La3Ge [No. 86], (110) face by PBEsol -> work function 2.76 eV
titanium diphosphide (TiP2) [No. 62] by r2SCAN -> ΔH_f -0.88 eV per atom
CeHfF7 [No. 4] by HSE06 -> calculated band gap 4.79 eV
Cu2BeSiS4 [I-42m] by r2SCAN -> calculated band gap 1.87 eV
HfMoAl [No. 38] by derived from VASP (r2SCAN) and from the RPA on formation and cohesion (on r2SCAN's orbitals) -> absolute difference between the RPA and DFT formation energies 0.057 eV per atom
BaSrYSbO6 [F-43m] by r2SCAN -> bulk modulus B 142 GPa
diboron trioxide-II by DD-RSH-CAM -> calculated band gap 12.96 eV [expt.: B2O3 (amorphous): optical gap = 7.2 eV (UV absorption edge)]
RuSi4P4 [No. 1] by AFQMC on the volume (with the RPA's size correction) -> bulk modulus K calculated with AFQMC 135.2 GPa, AFQMC equilibrium volume 16.66 Å^3/atom, AFQMC volume correction -0.4 %
radium difluoride (RaF2) [No. 225] by AFQMC on cohesion (against r2SCAN+rVV10) -> cohesive energy correction ΔE_coh from AFQMC -0.15 eV per atom
La2PtGe3 [No. 191], (11-21) face by r2SCAN -> specific surface energy 1.04 J m-2
Ba10Cu5O17 [P-1], (011) surface by r2SCAN -> ionization potential 2.42 eV
GdAuTe2 [No. 156] by r2SCAN -> highest magnetic moment on any atom 7.02 μ_B, μ_0M 0.00 T, magnetic energy difference ΔE = E_other − E_FM (lowest-energy other order) -3 meV per magnetic atom
Ti3SnO8 [No. 3] by r2SCAN+U -> cell volume per atom 10.7 Å^3/atom
CuPN2 [No. 122] by HSE06 -> magnetic moment 0.00 μB/atom
LiZnN [F-43m] by derived from our DFT code (r2SCAN) and from AFQMC on cohesion (with the RPA's size correction) -> cohesive energy per unit volume (AFQMC) 0.3142 eV/Å³
Ti2SiC [No. 194] by r2SCAN -> ΔH_f -0.86 eV per atom
chlorine trifluoride (ClF3) [No. 62] by r2SCAN+rVV10 -> cell volume per atom 13.8 Å^3/atom [expt.: ClF3 (P21/c): volume = 16.09 Å³/atom (diffraction)]
MnRu3 [No. 194] by r2SCAN -> ΔH_f -0.03 eV per atom
Li2AgBi [No. 216] by r2SCAN with spin-orbit coupling -> band gap calculated with r2SCAN including spin-orbit coupling 0.00 eV
NbCu2 [No. 191], (0001) face by r2SCAN -> specific surface energy 2.42 J m-2
PbMgO3 [No. 161], (10-14) face by r2SCAN (remark: may be polar) -> specific surface energy 1.41 J m-2
SrTiN2 [No. 129] by r2SCAN -> rigidity modulus 56 GPa, elastic modulus 148 GPa
LiCr3O(PO4)3 [No. 11], (10-1) face by r2SCAN -> specific surface energy 0.81 J m-2
LiZrAs [No. 129] by r2SCAN -> cell volume per atom 17.0 Å^3/atom